First-principles data

In3Ga2P5 in I-4m2 | HSE06 | atomic volume: 23 Å³ per atom
KNaZnSe2 in C2/c | PBEsol | atomic volume: 27 Å³ per atom
NiCu3Ir4 in Fmm2, orthorhombic | r2SCAN | atomic volume: 13 Å³ per atom
NbHf3N4 in C2/c, monoclinic | PET-OMat-S (machine-learned potential) | atomic volume: 12 Å³ per atom
BiY6Sb2O6 in Fmmm, orthorhombic | r2SCAN | atomic volume: 20 Å³ per atom
Ti8C2N3 in C2/m | PET-OMAD-S (machine-learned potential) | atomic volume: 12 Å³ per atom
SbVO4 in I41/a, tetragonal | PBEsol | atomic volume: 12 Å³ per atom
Zn2Cu4Si2Te7Se in P1, triclinic | PET-OMAD-S (machine-learned potential) | atomic volume: 25 Å³ per atom
Au4Ti in I4/m, tetragonal | HSE06 | atomic volume: 17 Å³ per atom
KSnBr3 in Cmcm | PET-OMAD-S (machine-learned potential) | atomic volume: 33 Å³ per atom
Zr3SiO in Cmcm | PBEsol | atomic volume: 16 Å³ per atom
Zn3MgSe2S2 in Cmm2, orthorhombic | PBEsol | atomic volume: 22 Å³ per atom
In3PAs2 in Imm2, orthorhombic | PET-MAD-S 1.6 (machine-learned potential) | atomic volume: 27 Å³ per atom
Zr6C4NO in C2/m, monoclinic | r2SCAN | atomic volume: 13 Å³ per atom
ordered PbS0.25Te0.75 in C2/m, monoclinic | HSE06 | atomic volume: 32 Å³ per atom
CaRhBi2 in P4/nmm | r2SCAN | atomic volume: 26 Å³ per atom
PtBaTe in P63/mmc, hexagonal | PBEsol | atomic volume: 28 Å³ per atom
GaIn4As2Sb3 in Imm2, orthorhombic | r2SCAN | atomic volume: 31 Å³ per atom
GaNi4Zr2Sb in P-3m1, trigonal | MACE-MPA-0 (machine-learned potential) | atomic volume: 15 Å³ per atom
Ga2Au8Sb in C2/m, monoclinic | PBEsol | atomic volume: 18 Å³ per atom
Nb2Au in P4/nmm | r2SCAN | atomic volume: 18 Å³ per atom
GeGaSbSe in P3m1 | HSE06+D3 | atomic volume: 29 Å³ per atom
Cu4AgCo in P4mm, tetragonal | PET-OMat-S (machine-learned potential) | atomic volume: 13 Å³ per atom
Al12Ru in Im-3, cubic | r2SCAN+rVV10 | atomic volume: 16 Å³ per atom
Ag2LaSi2 in I4/mmm, tetragonal | LDA | atomic volume: 19 Å³ per atom; vs observed: volume 19.63 Å³/atom (diffraction)
Ta3HfSiGe in C2, monoclinic | PBEsol | atomic volume: 17 Å³ per atom
Ti4SiC2S in P-6m2, hexagonal | r2SCAN | atomic volume: 13 Å³ per atom
Cu2SiS3 in Cmc21, orthorhombic | PET-OMAD-S (machine-learned potential) | atomic volume: 17 Å³ per atom
Ga2Rb2Se3S in P1, triclinic | PBEsol | atomic volume: 30 Å³ per atom
Cr2NiB2 in Immm | r2SCAN | atomic volume: 9 Å³ per atom
YGe in I41/amd, tetragonal | r2SCAN | atomic volume: 23 Å³ per atom
GaAlSeSTe in Cc, monoclinic | WC | atomic volume: 27 Å³ per atom